First-principles data

BeMgGe2As4 in I-4, #82, on the lattice of MgBeSn2As4 / DFT (r2SCAN) (remark: without LO-TO splitting) / highest Γ-point phonon frequency: 395 1/cm
rhombohedral LaAlO3 in R-3c / DFT (PBEsol) (remark: without LO-TO splitting) / highest Γ-point phonon frequency: 755 1/cm
Mg2CaN2O8 in P-3, #147 / DFT (r2SCAN) (remark: without LO-TO splitting) / highest Γ-point phonon frequency: 1106 1/cm
Cu4ZrMg in F-43m, #216 / DFT (PBEsol) (remark: without LO-TO splitting) / highest Γ-point phonon frequency: 314 1/cm
AlKRbF5 in Pmmm, #47, +3% shear strain between [010] and [100] / DFT (PBEsol) (remark: without LO-TO splitting) / highest Γ-point phonon frequency: 620 1/cm
ordered Ga0.2Al0.8P0.8Sb0.2 in R3m, #160 / DFT (PBEsol) (remark: without LO-TO splitting) / highest Γ-point phonon frequency: 444 1/cm
Au2Nb3 in I4/mmm, #139, +3% uniaxial strain along [100] / hybrid DFT (HSE06) (remark: without LO-TO splitting) / highest Γ-point phonon frequency: 252 1/cm
TaSc2LiO6 in R3, #146 / optPBE-vdW (remark: without LO-TO splitting) / highest Γ-point phonon frequency: 721 1/cm
In6P4SbAs in Cm, #8, +3% biaxial strain in the (010) plane / GFN1-xTB (tight binding) (remark: without LO-TO splitting) / highest Γ-point phonon frequency: 315 1/cm
InAl3Ga3P4Sb3 in Cm, +1.5% biaxial strain in the (001) plane / DFT (PBEsol) (remark: without LO-TO splitting) / highest Γ-point phonon frequency: 406 1/cm
PtTa in P4/nmm, #129, +1.5% biaxial strain in the (100) plane / DFT (r2SCAN) (remark: without LO-TO splitting) / highest Γ-point phonon frequency: 181 1/cm
BN in P-6m2 / GFN1-xTB (tight binding) (remark: without LO-TO splitting) / highest Γ-point phonon frequency: 1255 1/cm; vs experimental value: BN (hexagonal, P63/mmc): highest zone-centre phonon = 1370 cm⁻¹ (Lorentz oscillator parameters from literature infrared data)